Calculated properties

Au2CdSiSe3Te [Cm], at 0.5 gigapascals by DFT (PBEsol) -> shear modulus (VRH average) 14.90 GPa, Hill Young's modulus EH 39.91 GPa, polycrystalline Poisson's ratio ν (Hill average) 0.340, polycrystalline longitudinal sound velocity 2.852 km/s, speed of sound (shear waves, polycrystal) 1.406 km/s
Ni2AgRu4 [Imm2] by PET-OMat-S (machine-learned potential) -> shear modulus (VRH average) 102.0 GPa, Hill Young's modulus EH 261.8 GPa, polycrystalline Poisson's ratio ν (Hill average) 0.283, polycrystalline longitudinal sound velocity 5.540 km/s, speed of sound (shear waves, polycrystal) 3.046 km/s, ΘD (elastic) 423.6 K
HfTaAl [P6_3/mmc] by MACE-MPA-0 (machine-learned potential) -> shear modulus (VRH average) 70.09 GPa, Hill Young's modulus EH 184.6 GPa, C11 272.4 GPa, C12 149.3 GPa, C13 79.98 GPa, C33 347.0 GPa
VNiSi [P-62m] by SevenNet-l3i5 (machine-learned potential) (remark: not the ground state) -> shear modulus (VRH average) 69.50 GPa, Hill Young's modulus EH 187.8 GPa, energy per atom referenced to the Pnma structure 30.86 meV/atom, polycrystalline Poisson's ratio ν (Hill average) 0.351, polycrystalline longitudinal sound velocity 6.959 km/s, speed of sound (shear waves, polycrystal) 3.336 km/s
InGa3As3Sb [P3m1] by DFT (PBEsol) -> shear modulus (VRH average) 31.41 GPa, Hill Young's modulus EH 80.06 GPa, C11 102.4 GPa, C12 42.56 GPa, C13 28.69 GPa, C33 128.2 GPa
MgRh6Ni [C2/m] by PET-OMat-S (machine-learned potential) -> shear modulus (VRH average) 101.2 GPa, Hill Young's modulus EH 259.6 GPa, polycrystalline Poisson's ratio ν (Hill average) 0.282, polycrystalline longitudinal sound velocity 5.648 km/s, speed of sound (shear waves, polycrystal) 3.113 km/s, ΘD (elastic) 429.4 K
Sb3As5O14 [P-1] by SevenNet-l3i5+D3(BJ) (machine-learned potential) -> shear modulus (VRH average) 31.08 GPa, Hill Young's modulus EH 69.62 GPa, polycrystalline Poisson's ratio ν (Hill average) 0.120, polycrystalline longitudinal sound velocity 3.639 km/s, speed of sound (shear waves, polycrystal) 2.391 km/s, ΘD (elastic) 328.4 K
Ru3IrGa4 [R-3m] by SevenNet-l3i5 (machine-learned potential) -> shear modulus (VRH average) 35.63 GPa, Hill Young's modulus EH 101.0 GPa, C11 251.6 GPa, C12 182.2 GPa, C13 181.8 GPa, C33 244.6 GPa
Ni2PtAl5 [Imm2] by EAM (force field) -> shear modulus (VRH average) 42.68 GPa, Hill Young's modulus EH 112.5 GPa, polycrystalline Poisson's ratio ν (Hill average) 0.318, polycrystalline longitudinal sound velocity 5.027 km/s, speed of sound (shear waves, polycrystal) 2.595 km/s, ΘD (elastic) 353.5 K
Sr2LuAsO6 [C2/m], on the lattice of Sr2LuSbO6 by DFT (PBEsol) -> shear modulus (VRH average) 58.93 GPa, Hill Young's modulus EH 149.3 GPa, polycrystalline Poisson's ratio ν (Hill average) 0.266, polycrystalline longitudinal sound velocity 5.415 km/s, speed of sound (shear waves, polycrystal) 3.056 km/s
SnH3BCl5NSi [P2_1/m] by MACE-MPA-0+D3(BJ) (machine-learned potential) -> shear modulus (VRH average) 4.69 GPa, Hill Young's modulus EH 12.07 GPa, polycrystalline Poisson's ratio ν (Hill average) 0.286
Cd6S2Se3Te [Cm] by Stillinger-Weber (force field) -> shear modulus (VRH average) 31.14 GPa, Hill Young's modulus EH 78.27 GPa, polycrystalline Poisson's ratio ν (Hill average) 0.257, polycrystalline longitudinal sound velocity 4.153 km/s, speed of sound (shear waves, polycrystal) 2.376 km/s, ΘD (elastic) 259.8 K
MgSiN2 [Cm] by DFT (PBEsol) -> shear modulus (VRH average) 95.14 GPa, Hill Young's modulus EH 242.3 GPa, polycrystalline Poisson's ratio ν (Hill average) 0.273, polycrystalline longitudinal sound velocity 9.876 km/s, speed of sound (shear waves, polycrystal) 5.517 km/s [observed: MgSiN2 (Pna21): shear modulus = 113 GPa (powder), Young's modulus = 281 GPa (ceramic), Poisson's ratio = 0.237 (ceramic), longitudinal speed of sound = 10.33 km/s (polycrystal), transverse speed of sound = 5.99 km/s (polycrystal)]
K2PdS2 [Pbam] by PET-OMAD-S (machine-learned potential) -> shear modulus (VRH average) 16.20 GPa, Hill Young's modulus EH 41.98 GPa, energy per atom referenced to the Immm structure 26.75 meV/atom, polycrystalline Poisson's ratio ν (Hill average) 0.296, polycrystalline longitudinal sound velocity 4.018 km/s, speed of sound (shear waves, polycrystal) 2.163 km/s
Ti2CrIr2CuGa2 [Fmm2] by MACE-MPA-0 (machine-learned potential) -> shear modulus (VRH average) 69.49 GPa, Hill Young's modulus EH 185.6 GPa, highest Gamma-point phonon wavenumber of the calculated cell 278.9 cm-1, ΔE relative to the P-4m2 ordered structure (100% unlike pairs) 43.79 meV/atom, polycrystalline Poisson's ratio ν (Hill average) 0.335, polycrystalline longitudinal sound velocity 5.083 km/s
Fe4B3 [C2/c] by MACE-MPA-0 (machine-learned potential) -> shear modulus (VRH average) 137.7 GPa, Hill Young's modulus EH 342.6 GPa, polycrystalline Poisson's ratio ν (Hill average) 0.244, polycrystalline longitudinal sound velocity 7.549 km/s, speed of sound (shear waves, polycrystal) 4.393 km/s, ΘD (elastic) 710.8 K
NaScBi2O6 [R3] by DFT (PBEsol) -> shear modulus (VRH average) 46.63 GPa, Hill Young's modulus EH 121.6 GPa, C11 189.0 GPa, C12 93.59 GPa, C13 66.63 GPa
TiV2C2 [Immm] by MACE-MPA-0 (machine-learned potential) -> shear modulus (VRH average) 124.4 GPa, Hill Young's modulus EH 308.2 GPa, polycrystalline Poisson's ratio ν (Hill average) 0.239, polycrystalline longitudinal sound velocity 8.359 km/s, speed of sound (shear waves, polycrystal) 4.895 km/s, ΘD (elastic) 724.0 K
MoWIr4Cd2 [P4/mmm] by PET-OMat-S (machine-learned potential) -> shear modulus (VRH average) 94.73 GPa, Hill Young's modulus EH 246.2 GPa, C11 317.1 GPa, C12 148.4 GPa, C13 157.2 GPa, C33 282.9 GPa
Y2Ru3Ag [R-3m] by PET-OMat-S (machine-learned potential) -> shear modulus (VRH average) 36.93 GPa, Hill Young's modulus EH 101.7 GPa, C11 199.5 GPa, C12 147.3 GPa, C13 91.39 GPa, C33 189.4 GPa
ZnPbHg6S8 [Pm] by PET-OMAD-S (machine-learned potential) -> shear modulus (VRH average) 10.28 GPa, Hill Young's modulus EH 29.03 GPa, polycrystalline Poisson's ratio ν (Hill average) 0.412, polycrystalline longitudinal sound velocity 3.118 km/s, speed of sound (shear waves, polycrystal) 1.204 km/s, ΘD (elastic) 138.3 K
Hf5CrN6 [C2/m] by SevenNet-0 (machine-learned potential) (remark: not the ground state) -> shear modulus (VRH average) 61.73 GPa, Hill Young's modulus EH 169.3 GPa, polycrystalline Poisson's ratio ν (Hill average) 0.371, polycrystalline longitudinal sound velocity 4.897 km/s, speed of sound (shear waves, polycrystal) 2.218 km/s, ΘD (elastic) 331.4 K
C21H12OSe2 [P2/c] by MACE-MPA-0+D3(BJ) (machine-learned potential) (remark: doubtful: it relaxed to a cell whose proportions differ from the given one's by over 8%) -> shear modulus (VRH average) 6.43 GPa, Hill Young's modulus EH 17.36 GPa, polycrystalline Poisson's ratio ν (Hill average) 0.350
In4GaAlAs6 [Cm] by PET-MAD-S 1.6+D3(BJ) (machine-learned potential) -> shear modulus (VRH average) 29.97 GPa, Hill Young's modulus EH 77.28 GPa, polycrystalline Poisson's ratio ν (Hill average) 0.289, empirical Vickers hardness estimate 4.526 GPa, polycrystalline longitudinal sound velocity 4.351 km/s, speed of sound (shear waves, polycrystal) 2.369 km/s
Cu2CdPbTe4 [I-42m] by PET-OMat-S (machine-learned potential) -> shear modulus (VRH average) 13.38 GPa, Hill Young's modulus EH 36.26 GPa, C11 52.94 GPa, C12 35.21 GPa, C13 36.49 GPa, C33 52.70 GPa
Ca4AsS2Cl [I4/mmm] by PET-OMAD-S (machine-learned potential) -> shear modulus (VRH average) 33.12 GPa, Hill Young's modulus EH 81.73 GPa, C11 122.0 GPa, C12 20.25 GPa, C13 19.92 GPa, C33 98.84 GPa
CrMn2Pt [Fm-3m] by r2SCAN meta-GGA -> shear modulus (VRH average) 49.38 GPa, Hill Young's modulus EH 132.2 GPa, polycrystalline Poisson's ratio ν (Hill average) 0.339
CaSnC2O6 [R-3] by SevenNet-l3i5 (machine-learned potential) -> shear modulus (VRH average) 21.81 GPa, Hill Young's modulus EH 58.56 GPa, C11 112.6 GPa, C12 52.75 GPa, C13 47.44 GPa, C33 64.71 GPa
Ir2Ni [Cmcm] by MACE-MPA-0 (machine-learned potential) -> shear modulus (VRH average) 141.9 GPa, Hill Young's modulus EH 371.8 GPa, polycrystalline Poisson's ratio ν (Hill average) 0.310, polycrystalline longitudinal sound velocity 5.316 km/s, speed of sound (shear waves, polycrystal) 2.790 km/s, ΘD (elastic) 390.6 K
Co3Cu [P6_3/mmc] by EAM (force field) -> shear modulus (VRH average) 65.35 GPa, Hill Young's modulus EH 174.1 GPa, C11 257.9 GPa, C12 144.9 GPa, C13 106.5 GPa, C33 322.2 GPa
LaAg5 [F-43m] by PET-OMAD-S (machine-learned potential) -> shear modulus (VRH average) 29.39 GPa, Hill Young's modulus EH 79.13 GPa, C11 117.1 GPa, C12 70.11 GPa, C44 34.14 GPa, polycrystalline Poisson's ratio ν (Hill average) 0.346
RbAuTeSe2 [C2/c], same cell size and shape as CsAuTeSe2 by r2SCAN meta-GGA -> shear modulus (VRH average) 4.07 GPa, Hill Young's modulus EH 10.43 GPa, polycrystalline Poisson's ratio ν (Hill average) 0.282, polycrystalline longitudinal sound velocity 1.585 km/s, speed of sound (shear waves, polycrystal) 0.873 km/s